{"formula": "2H-gallium monophosphide", "case": "+1.6% [11-20] uniaxial strain, lateral dimensions fixed", "xc": "GFN1-xTB (tight binding)", "strain-induced change in total energy [meV per atom]": 2.187, "uniaxial stress (+ tensile, − compressive) [GPa]": 1.916}
{"formula": "Sr4SnGeO8", "sg": "C2/m", "xc": "rigid-ion Morse (force field)", "B0 [GPa]": 121}
{"formula": "Li2HfBr2I4", "sg": "C2/m", "xc": "r2SCAN", "ΔEf [eV per atom]": -1.5}
{"formula": "SrMgAl4", "sg": "P6/mmm", "xc": "HISS", "calculated E_gap [eV]": 0.0}
{"formula": "LaAs2O4I", "sg": "P4/mmm", "xc": "MACE-MPA-0 (machine-learned potential)", "ΔEf [eV per atom]": -1.7}
{"formula": "hafnium rhodium arsenide HfRhAs", "sg": "F-43m", "case": "using the TiRhAs cell parameters", "xc": "r2SCAN", "wavenumber of the lowest-lying optical phonon at the Brillouin zone centre (negative if imaginary) [cm⁻¹]": 209.8, "mean high-frequency relative permittivity": 14.42, "n∞ (orientational average)": 3.797, "birefringence (ne − no)": 0.000}
{"formula": "strontium indium lead chloride SrIn2PbCl6", "sg": "R3", "case": "using the CaIn2PbCl6 cell parameters", "xc": "vdW-DF", "calculated E_gap [eV]": 3.4}
{"formula": "HfIrAu2", "sg": "P4/mmm", "xc": "PBEsol", "ΔEf [eV per atom]": -0.4}
{"formula": "SiO2", "sg": "P21/c", "case": "-0.8% biaxial strain in the (001) plane", "xc": "HSE06", "calculated E_gap [eV]": 7.6, "experimental value": "unstrained SiO2 (quartz, P3121): band gap 9.0 eV (approximate)"}
{"formula": "gold arsenide AuAs", "sg": "Cmcm", "xc": "r2SCAN", "atomic volume [Å3/atom]": 22}
{"formula": "BaAg2Sb4", "sg": "Fddd", "xc": "r2SCAN", "remark": "doubtful: it relaxed to a cell whose proportions differ from the given one's by over 8%", "atomic volume [Å3/atom]": 32}
{"formula": "LuVO4", "sg": "Cmcm", "xc": "PET-OMat-S (machine-learned potential)", "ΔE (vs. I41/amd phase) [meV per atom]": 48.14}
{"formula": "strontium tin lead silicide Sr2SnPbSi", "sg": "Pm", "case": "(010) biaxial strain, ε = +2.4%", "xc": "r2SCAN", "lattice parameter a [angstrom]": 4.274, "unit-cell edge length b [angstrom]": 4.699, "unit-cell parameter c [angstrom]": 8.347, "calculated density [g/cm3]": 5.418, "avg. NN distance rNN [angstrom]": 2.998, "shortest Pb nearest-neighbour distance [angstrom]": 2.736}
{"formula": "Ba3SrCl8", "sg": "Pm-3m", "xc": "r2SCAN", "mh* (harmonic average over directions) [m₀]": 1.206, "maximum phonon frequency at Γ (simulation cell) [cm⁻¹]": 197.0, "SrCl2–BaCl2 mixing energy (Fm-3m endmembers as reference) [meV per atom]": 5.733}
{"formula": "NiCu2Pt intermetallic", "sg": "P4/mmm", "xc": "EAM (force field)", "wavenumber of the lowest-lying optical phonon at the Brillouin zone centre (negative if imaginary) [cm⁻¹]": 144.9}
{"formula": "BeZnSeTe", "sg": "R3m", "case": "+4.5% [1-100] uniaxial strain, lateral dimensions fixed", "xc": "r2SCAN+D3(BJ)", "calculated E_gap [eV]": 1.6}
{"formula": "Pt3Si2", "sg": "R-3m", "xc": "PBEsol", "remark": "without LO-TO splitting", "top zone-centre optical mode [cm⁻¹]": 446}
{"formula": "Cs2Cu2Cl2IBr", "sg": "Amm2", "case": "+1.5% uniaxial strain along [001]", "xc": "HSE06", "calculated minimum direct band gap [eV]": 3.280, "strain-induced change in total energy [meV per atom]": 0.321, "uniaxial stress (+ tensile, − compressive) [GPa]": 0.206}
{"formula": "FePd3", "sg": "I4/mmm", "xc": "EAM (force field)", "B0 [GPa]": 199, "experimental value": "FePd3 (atomically ordered cubic (Cu3Au type), Pm-3m): bulk modulus 183 GPa (high-pressure powder neutron diffraction)"}
{"formula": "barium indium germanide BaInGe", "sg": "P3m1", "xc": "WC", "D(E) averaged from about 0.2 eV below to about 0.2 eV above EF [states/eV per atom]": 0.485, "average Fermi velocity [10⁵ m/s]": 5.298}
{"formula": "PtSiS3", "sg": "C2/m", "xc": "LDA", "remark": "doubtful: it includes the strain energy of another functional's geometry", "ΔEf [eV per atom]": -0.6}
{"formula": "CsCdP", "sg": "P-6m2", "xc": "r2SCAN", "average electron effective mass [m₀]": 0.08}
{"formula": "wurtzite beryllium monosulfide", "case": "(11-20) biaxial strain, ε = +1.5%", "xc": "PBEsol on HSE06 bands with spin–orbit coupling", "remark": "doubtful", "directionally averaged electron mobility at 300 K [cm² V⁻¹ s⁻¹]": 444.1, "mean mobility of electrons parallel to the strained plane at T = 300 K [cm² V⁻¹ s⁻¹]": 475.5, "out-of-plane electron mobility at 300 K under in-plane strain [cm² V⁻¹ s⁻¹]": 381.2}
{"formula": "silver scandium tin oxide AgScSnO4", "sg": "I-4", "xc": "SevenNet-l3i5 (machine-learned potential)", "atomic volume [Å3/atom]": 19}